{"compound": "L12 Rh3Ta", "system": "uniaxial [001] strain of -1.2%", "method": "HISS+SOC", "remark": "without LO-TO splitting", "highest optical phonon frequency at Γ [1/cm]": 262}
{"compound": "CrB-type vanadium monoboride", "system": "uniaxial [010] strain of -0.8%", "method": "PET-OMAD-S (machine-learned potential)", "remark": "without LO-TO splitting", "highest optical phonon frequency at Γ [1/cm]": 780}
{"compound": "BiCuS2", "space_group": "Pnma, orthorhombic", "system": "at 4.5 GPa", "method": "DFT (r2SCAN)", "remark": "without LO-TO splitting", "highest optical phonon frequency at Γ [1/cm]": 354}
{"compound": "InB3Sb2As2", "space_group": "Amm2, orthorhombic", "method": "DFT (r2SCAN)", "remark": "without LO-TO splitting", "highest optical phonon frequency at Γ [1/cm]": 609}
{"compound": "ZnLiY4", "space_group": "P4/mmm, tetragonal", "method": "hybrid DFT (HSE06)", "remark": "without LO-TO splitting", "highest optical phonon frequency at Γ [1/cm]": 346}
{"compound": "MgSc2Se2Te2", "space_group": "P1", "method": "PET-OMat-S (machine-learned potential)", "remark": "without LO-TO splitting", "highest optical phonon frequency at Γ [1/cm]": 279}
{"compound": "Cs2AlBr5", "space_group": "P4/mmm", "method": "PBEsol+D3(BJ)", "remark": "without LO-TO splitting", "highest optical phonon frequency at Γ [1/cm]": 317}
{"compound": "GaCu5", "space_group": "Cmmm, orthorhombic", "method": "SevenNet-0 (machine-learned potential)", "remark": "without LO-TO splitting", "highest optical phonon frequency at Γ [1/cm]": 207}
{"compound": "MoSi2-type Ti2Pd", "space_group": "I4/mmm", "system": "-1.5% biaxial strain in the (110) plane", "method": "PET-MAD-S 1.6 (machine-learned potential)", "remark": "without LO-TO splitting", "highest optical phonon frequency at Γ [1/cm]": 323}
{"compound": "InSe", "space_group": "C2/m", "method": "PET-MAD-S 1.6+D3(BJ) (machine-learned potential)", "remark": "without LO-TO splitting", "highest optical phonon frequency at Γ [1/cm]": 228, "experiment": "InSe (gamma (layered), R3m): highest zone-centre phonon = 227 cm⁻¹ (Raman)"}
{"compound": "CoTa8Si3", "space_group": "P422, tetragonal", "method": "MACE-MPA-0 (machine-learned potential)", "remark": "without LO-TO splitting", "highest optical phonon frequency at Γ [1/cm]": 399}
{"compound": "Ti4ZnInO2", "space_group": "P-6m2", "system": "-1.2% biaxial strain in the (10-10) plane", "method": "DFT (r2SCAN)", "remark": "without LO-TO splitting", "highest optical phonon frequency at Γ [1/cm]": 491}
{"compound": "PbCu2MgTe4", "space_group": "I-42m, tetragonal", "method": "DFT (r2SCAN)", "remark": "without LO-TO splitting", "highest optical phonon frequency at Γ [1/cm]": 272}
{"compound": "Sr4AsBiO", "space_group": "I4mm", "method": "MACE-MPA-0+D3(BJ) (machine-learned potential)", "remark": "without LO-TO splitting", "highest optical phonon frequency at Γ [1/cm]": 297}
{"compound": "MgAgCsTe2", "space_group": "I-4m2, tetragonal", "system": "uniaxial [100] strain of +1.5%", "method": "DFT (r2SCAN)", "remark": "without LO-TO splitting", "highest optical phonon frequency at Γ [1/cm]": 245}
{"compound": "MgCaSeS", "space_group": "Amm2, orthorhombic", "system": "uniaxial [010] strain of -3.6%", "method": "hybrid DFT (HSE06)", "remark": "without LO-TO splitting", "highest optical phonon frequency at Γ [1/cm]": 362}
{"compound": "PbCdSn2Se4", "space_group": "P2/m", "method": "BEEF-vdW", "remark": "without LO-TO splitting", "highest optical phonon frequency at Γ [1/cm]": 145}
{"compound": "Zn6S2SeTe3", "space_group": "P3m1, trigonal", "method": "DFT (r2SCAN)", "remark": "without LO-TO splitting", "highest optical phonon frequency at Γ [1/cm]": 325}
{"compound": "BeCdHgZnS4", "space_group": "Pm", "method": "DFT-PBEsol", "remark": "without LO-TO splitting", "highest optical phonon frequency at Γ [1/cm]": 512}
{"compound": "rock-salt titanium(III) nitride", "system": "biaxially strained by +2% in the (111) plane, cell otherwise fixed", "method": "hybrid DFT (HSE06)", "remark": "without LO-TO splitting", "highest optical phonon frequency at Γ [1/cm]": 510}
{"compound": "W5Mo3", "space_group": "Pmm2, orthorhombic", "method": "DFT-PBEsol", "remark": "without LO-TO splitting", "highest optical phonon frequency at Γ [1/cm]": 280}
{"compound": "PtTiSi", "space_group": "P-62m, hexagonal", "method": "DFT (r2SCAN)", "remark": "without LO-TO splitting", "highest optical phonon frequency at Γ [1/cm]": 411}
{"compound": "In2B2PSb3", "space_group": "R3m", "method": "DFT (r2SCAN)", "remark": "without LO-TO splitting", "highest optical phonon frequency at Γ [1/cm]": 652}
{"compound": "NbMnTe4", "space_group": "P2/m", "system": "on the lattice of IrMnTe4", "method": "r²SCAN+rVV10", "remark": "without LO-TO splitting", "highest optical phonon frequency at Γ [1/cm]": 231}